Computed values

With DFT-r2SCAN, we obtain for SnInCa (P63/mmc, No. 194) a states at the Fermi level per eV per atom of its element (Ca 3d) of 0.091, a states at the Fermi level per eV per atom of its element (In 5s) of 0.047, a states at the Fermi level per eV per atom of its element (In 5p) of 0.051, a states at the Fermi level per eV per atom of its element (Sn 5s) of 0.018 and a states at the Fermi level per eV per atom of its element (Sn 5p) of 0.072.

Calculations on Sc4SbP2 (Cmcm, No. 63) with DFT-r2SCAN yield a nearest neighbours (Sc–P) of 2.55 Å and a nearest neighbours (Sc–Sb) of 2.90 Å.

With DFT-r2SCAN, we obtain for sodium uranyl tricarbonate (P-3c1, No. 165) a mean Bader basin volume (Na) of 8.9 Å³, a mean Bader basin volume (U) of 14.1 Å³, a mean Bader basin volume (C) of 3.3 Å³ and a mean Bader basin volume (O) of 16.4 Å³.

With DFT-r2SCAN, we obtain for OsRb3Cs2O6 (C2/m, No. 12) a mean Bader basin volume (Cs) of 32.3 Å³, a mean Bader basin volume (Rb) of 26.5 Å³, a mean Bader basin volume (Os) of 9.8 Å³ and a mean Bader basin volume (O) of 15.4 Å³.

With DFT-r2SCAN, we obtain for ordered Au3In0.75Ga0.25 (P4/mmm, No. 123) a colour CIELAB (L*) of 87, a colour CIELAB (a*) of 1, a colour CIELAB (b*) of 11 and a colour CIELAB (C*) of 11.

With DFT-r2SCAN, we obtain for Al6Rh5Co (Immm, No. 71) a volume of 13.0 Å³ per atom.

Calculations on CsCo(SO4)2 (P-1) with r2SCAN+U yield a shear modulus of 21.5 GPa, a Young's modulus of 52.2 GPa, a Poisson ratio of 0.21, a density of 3.52 g/cm³, a hydrostatic bulk modulus of 29.1 GPa and a universal anisotropy index of 0.86.

With DFT-r2SCAN, we obtain for Ga2IrRuCa (P4/nmm, No. 129) a net moment of 0.20 μB per atom.

Calculations on IrNi4Sc5 (P4/mmm, No. 123) with DFT-r2SCAN yield a permittivity at 633 nm (ε1) of -2.3 and a permittivity at 633 nm (ε2) of 7.8.

Calculations on SnInCdBr5 (C2/c, No. 15) with r2SCAN+rVV10 yield a mean Bader basin volume (Cd) of 21.4 Å³, a mean Bader basin volume (In) of 33.5 Å³, a mean Bader basin volume (Sn) of 23.8 Å³ and a mean Bader basin volume (Br) of 40.1 Å³.

With DFT-r2SCAN, we obtain for PdNb8Ge2Sb4 (I-42m, No. 121) a quadrupole coupling size (Pd) of 14.2 MHz, a highest NQR line (Pd) of 4.25 MHz, a field gradient Vzz (Ge) of 10.0 ×10²¹ V/m², a field gradient's asymmetry (Ge) of 0.17, a quadrupole coupling size (Ge) of 47.4 MHz and a highest NQR line (Ge) of 7.88 MHz.

Calculations on Ba2NdUO6 (C2/m) with DFT-HSE06 (remark: 4f moments left out) yield a sizes of the largest moments within atomic spheres (U) of 0.88 μB.

Calculations on RuNiTa (Cm, No. 8) with DFT-r2SCAN yield an elastic constant (C11) of 377 GPa, an elastic constant (C12) of 240 GPa, an elastic constant (C13) of 174 GPa, an elastic constant (C22) of 337 GPa, an elastic constant (C23) of 191 GPa and an elastic constant (C33) of 399 GPa.

With r2SCAN+rVV10, we obtain for ordered BaAs0.5P0.5 (Cm, No. 8) a volume of 31.8 Å³ per atom.

Calculations on Sn4BiTe5 (I4/m, No. 87) with r2SCAN+rVV10 yield a nearest neighbours (Sn–Te) of 3.16 Å and a nearest neighbours (Bi–Te) of 3.18 Å.

Calculations on Sc2Mg2Ag2AuIn (P-4m2) with DFT-r2SCAN yield a states at the Fermi level per eV per atom of its element (Sc 3d) of 1.03, a states at the Fermi level per eV per atom of its element (Ag 4d) of 0.060, a states at the Fermi level per eV per atom of its element (Au 5d) of 0.076, a states at the Fermi level per eV per atom of its element (In 5s) of 0.022 and a states at the Fermi level per eV per atom of its element (In 5p) of 0.38.

Calculations on InYSe3 (P3m1, No. 156) with r2SCAN+rVV10 yield an electron density of states mass of 0.20 m_e, an effective density of conduction states at 300 K of 2.2e+18 per cm³, a distance to the next conduction band of 2.46 eV, a hole mass of 1.0 m_e, a hole density of states mass of 1.9 m_e and an effective density of valence states at 300 K of 6.8e+19 per cm³.

Calculations on WMoF6 (R-3) with r2SCAN+U yield an electron mass (in the ab plane) of 1.6 m_e and an electron mass (along c) of 1.3 m_e.

Calculations on MnTl3Na3Cl8 (R-3m, No. 166) with DFT-HSE06 yield a calculated least direct gap of 4.00 eV and a calculated band gap with spin-orbit coupling of 3.63 eV.

Calculations on Na2CsBO3 (Pmmn, No. 59) with DFT-r2SCAN yield a shear modulus of 25.7 GPa, a Young's modulus of 66.5 GPa, a Poisson ratio of 0.29, a density of 3.93 g/cm³, a hydrostatic bulk modulus of 53.6 GPa and a universal anisotropy index of 1.8.

With DFT-r2SCAN, we obtain for Ni9AlAs2 (P4/mmm) a colour CIELAB (L*) of 86, a colour CIELAB (a*) of -1, a colour CIELAB (b*) of 10 and a colour CIELAB (C*) of 10.

Calculations on BiLaCaTe (R3m, No. 160) with r2SCAN+rVV10 yield a band centre from the valence band top (filled shells, Bi 6p) of -1.16 eV, an electrons per atom (filled shells, Te 5s) of 1.7, a band centre from the valence band top (filled shells, Te 5s) of -11.03 eV, an electrons per atom (filled shells, Te 5p) of 4.9 and a band centre from the valence band top (filled shells, Te 5p) of -2.71 eV.

With DFT-r2SCAN, we obtain for Ga2InPd2La (P-3m1, No. 164) an absorption of a small sphere in water (400 to 700 nm) of 23 μm²/μm³ and an absorption of a small sphere in water (700 to 1350 nm) of 5.8 μm²/μm³.

With DFT-r2SCAN, we obtain for GaV3Nb2 (R-3m, No. 166) (remark: metallic, and in good metals electrons carry most of the heat) a bulk over shear modulus of 2.68, a longitudinal sound speed of 6.08 km/s, a transverse sound speed of 3.04 km/s, a mean sound speed of 3.41 km/s, a Debye temperature of 411 K and a minimum lattice thermal conductivity of 1.1 W/(m K).

With r2SCAN+rVV10, we obtain for U2CeTl2Se6 (C2/m, No. 12) a mean Bader basin volume (Tl) of 32.7 Å³, a mean Bader basin volume (Ce) of 21.5 Å³, a mean Bader basin volume (U) of 21.8 Å³ and a mean Bader basin volume (Se) of 36.5 Å³.

With r2SCAN+rVV10, we obtain for ThCeSr2P4 (P2/m, No. 10) a mean Bader charge (Sr) of 1.44 e, a mean Bader charge (Ce) of 1.74 e, a mean Bader charge (Th) of 2.09 e and a mean Bader charge (P) of -1.68 e.

With r2SCAN with spin–orbit coupling, we obtain for InI2F (Immm, No. 71) a valence spin splitting of 0.00 meV, a valence spin splitting coefficient α of 0.00 eV Å, a conduction spin splitting of 0.00 meV and a conduction spin splitting coefficient α of 0.00 eV Å.

With DFT-r2SCAN, we obtain for Ga2Cu2TeS3 (C2, No. 5) an electron mass (at 3° from the normal to the bc plane) of 0.16 m_e, an electron mass (along b) of 0.17 m_e and an electron mass (at 3° from c) of 0.18 m_e.

With r2SCAN+U, we obtain for Co2Ti3VP6O24 (P1, No. 1) a mean Bader basin volume (Co) of 11.1 Å³, a mean Bader basin volume (Ti) of 7.0 Å³, a mean Bader basin volume (V) of 7.7 Å³, a mean Bader basin volume (P) of 2.8 Å³ and a mean Bader basin volume (O) of 15.2 Å³.

With r2SCAN+U, we obtain for CoRbCs2F6 (Immm, No. 71) an electrons per atom (filled shells, F 2p) of 5.8 and a band centre from the valence band top (filled shells, F 2p) of -1.77 eV.

With DFT-r2SCAN, we obtain for calcium diazenide (I4/mmm, No. 139) a bulk modulus of 87 GPa. Measurements on it find a bulk modulus of 89 GPa (298 K, synchrotron powder XRD in a diamond-anvil cell).

Calculations on IrLaF7 (P21/c, No. 14) with DFT-HSE06 yield a sizes of the largest moments within atomic spheres (Ir) of 0.54 μB.